Formula  Symmetry  System  expt.  Functional  Remark  Result
ZrTi2C3  P-3m1  neutral C vacancy (next to 3 Ti and 3 Zr), 24-atom cell, from the pure elements  -  SevenNet-l3i5 (machine-learned potential)  -  defect formation energy 0.6 eV
monoclinic sodium hydrosulfide  P2_1/m  -  -  DFT-r2SCAN  -  shortest distance between two atoms 1.344 Å
monoclinic ordered GeS0.5Te0.5  Cm  (010) slab, film thickness 4.0 Å  -  DFT-PBE  -  mean distance to the nearest neighbour 2.530 Å; distance between the film's outermost nuclei 2.106 Å; shortest distance between two atoms 2.437 Å
cubic perovskite CsCdF3  Pm-3m  neutral Cs vacancy, 40-atom cell, from the pure elements  -  DFT-PBE  -  defect formation energy 5.7 eV
rhombohedral Al3Ni2  R-3m  (10-11) slab, film thickness 4.7 Å  -  PET-OMat-S (machine-learned potential)  -  surface energy 1.5 J/m²
3R-copper indium oxide  -  (11-20) slab, film thickness 10.1 Å  -  DFT-r2SCAN  -  electron affinity 4.0 eV
CaN2  -  (100) film, about 9 Å thick, with Sr for the outermost Ca  -  DFT (LDA)  -  work function 1.9 eV
monoclinic TiW2  C2/m  (100) slab, film thickness 15.7 Å  -  EAM (force field)  -  surface energy 2.2 J/m²
trigonal GaAl2As3  P3m1  -  -  DFT-r2SCAN  -  lattice constant a 4.013 Å; lattice constant c 9.824 Å; density 4.223 g/cm³; mean distance to the nearest neighbour 2.455 Å; shortest distance between two atoms 2.454 Å
hexagonal TiMoN2  P-6m2  -  -  DFT-r2SCAN  -  density of states within about 0.2 eV of the Fermi level 0.399 states/eV per atom; mean Fermi velocity 4.667 10⁵ m/s
rhombohedral zinc silicon nitride  R-3m  -  -  HSE06@PBE  -  calculated band gap 3.6 eV
CdHgTe2  P3m1  (11-20) surface, 6.9 Å film  -  DFT-PBEsol  -  mean distance to the nearest neighbour 2.766 Å; distance between the film's outermost nuclei 4.972 Å; shortest distance between two atoms 2.746 Å
In2AlGa2As5  P1  -  -  DFT (LDA)  -  calculated band gap 0.4 eV
marcasite-type ruthenium diantimonide  -  -  volume 21.05 Å³/atom (diffraction)  PET-OMat-S (machine-learned potential)  -  volume 22 Å³ per atom
orthorhombic ordered In0.8Ga0.2Sb  Imm2  (100) slab, film thickness 4.6 Å  -  DFT-PBEsol  -  ionization potential 4.8 eV
orthorhombic SnGeSeTe  Pmc2_1  two-dimensional crystal, thickness 1 layer  -  rev-vdW-DF2  -  mean distance to the nearest neighbour 2.720 Å; height between the outermost atoms 2.780 Å; lattice constant a 4.201 Å; lattice constant b 4.660 Å
MoPt2  Immm  -  -  DFT-PBEsol  -  energy of formation -0.4 eV per atom
monoclinic Ga5AlAs6  Cm  (010) slab, film thickness 6.1 Å  -  SevenNet-0 (machine-learned potential)  -  surface energy 0.5 J/m²
monoclinic KSbS2  C2/c  (001) slab, film thickness 11.7 Å  -  LAK  -  ionization potential 4.9 eV
monoclinic Ir4ZnAlB4  C2/m  (110) slab, film thickness 5.7 Å  -  DFT-PBE  -  density of states within about 0.2 eV of the Fermi level 0.571 states/eV per atom
Sc3In2AlN6  C2/m  -  -  SevenNet-0+D3(BJ) (machine-learned potential)  -  bulk modulus 205 GPa
MnP-type nickel monosilicide  -  (001) slab, film thickness 13.8 Å  -  DFT-PBEsol  -  mean distance to the nearest neighbour 2.261 Å; distance between the film's outermost nuclei 12.34 Å; shortest distance between two atoms 2.224 Å
CuPt-ordered GaP0.5As0.5  -  (11-20) slab, film thickness 3.9 Å  -  revPBE  -  surface energy 0.4 J/m²
orthorhombic BAlN2  Pmn2_1  (010) slab, film thickness 5.0 Å  -  DFT-r2SCAN  -  work function 4.7 eV
orthorhombic Ga3P2As  Imm2  (100) slab, film thickness 7.8 Å  -  DFT-PBE  -  calculated band gap 1.2 eV
rhombohedral silicon carbide  R-3m  (11-20) slab, film thickness 7.7 Å  SiC (phase not stated): work function 4.4 eV  DFT-r2SCAN  -  work function 5.0 eV
Si  I41/amd  neutral O interstitial, under +1% of biaxial strain in the (001) plane, 32-atom cell, from the pure elements  -  AM05  doubtful: it includes the strain energy of another functional's geometry  defect formation energy -2.4 eV
Bi2Sb2Se3Te3  Cm  sheet, 2 layers  -  DFT (LDA)  doubtful  electron affinity 5.2 eV
monoclinic ordered Si2.5Ge0.5C2  Cm  neutral C vacancy (site 1 of 4), 30-atom supercell  -  vdW-DF2  -  density of states within about 0.4 eV of the Fermi level 0.116 states/eV per atom
orthorhombic silver indium sulfide  Fdd2  ε_biaxial = -1%, strain plane (110)  unstrained AgInS2 (phase not stated): band gap 1.9 eV  PBE0@PBE  -  calculated widest gap near the Fermi level 2.067 eV; calculated gap between filled and empty levels 2.067 eV
rhombohedral Al8C4SO3  R3m  -  -  DFT-HSE06  -  calculated band gap 0.4 eV
Au  Fm-3m  -  -  PBE+D3(BJ)  -  density of states within about 0.4 eV of the Fermi level 0.303 states/eV per atom